compound; space group; system; theory; remark; top zone-centre optical mode [1/cm]; observed
orthorhombic MgZn₂HgSe₄; Pmm2; (001) in-plane biaxial strain of -0.5%; GGA-PBE; without LO-TO splitting; 295; -
CaCdF4; P4/mmm; +1.6% biaxial strain in the (100) plane, other dimensions held; LDA; "doubtful; without LO-TO splitting"; 389; -
rhombohedral LaTaO₄; R3̄m; -; GGA-PBE; without LO-TO splitting; 684; LaTaO4 (P21/c): highest zone-centre phonon 832 cm⁻¹ (polycrystal, 97.5% dense, infrared reflectivity fit)
diamond (C); -; (001) in-plane biaxial strain of -0.5%; PBE+D4; without LO-TO splitting; 1318; unstrained C (diamond, Fd-3m): highest zone-centre phonon 1332 cm⁻¹ (single crystal, T2g, Raman)
WSSe; -; 2D slab, biaxial in-plane strain ε = +2%; GFN1-xTB (tight binding); without LO-TO splitting; 412; -
NbOBr3; C2/m; on the lattice of PaOBr3; rVV10; without LO-TO splitting; 617; -
tetragonal Fe₆PtPd; P4/mmm; -; PET-OMat-S (machine-learned potential); without LO-TO splitting; 268; -
B2 CoFe; -; (001) in-plane biaxial strain of +2%; GGA-PBE; without LO-TO splitting; 233; -
rhombohedral HfTa₄W₂C₇; R3m; -; PET-OMat-S (machine-learned potential); without LO-TO splitting; 676; -
L12 Pd₃Sn; Pm3̄m; +0.5% strain applied along the [111] axis; rev-vdW-DF2; without LO-TO splitting; 200; -
rhombohedral W₃CP₂; R32; -; GGA-PBEsol; without LO-TO splitting; 495; -
orthorhombic Zr₃GeO₈; Pmm2; -; MACE-MPA-0 (machine-learned potential); without LO-TO splitting; 773; -
orthorhombic CoAgMgSb; Pmn2₁; -; MACE-MPA-0 (machine-learned potential); without LO-TO splitting; 257; -
orthorhombic SnGeSi₂O₈; Pmmm; -; SevenNet-0 (machine-learned potential); without LO-TO splitting; 904; -
orthorhombic SnSi₃Ge₄; Amm2; (001) in-plane biaxial strain of -1%; CHGNet 0.3.0 (machine-learned potential); without LO-TO splitting; 267; -
hexagonal LiHf₅; P6̄2m; -; SevenNet-0 (machine-learned potential); without LO-TO splitting; 312; -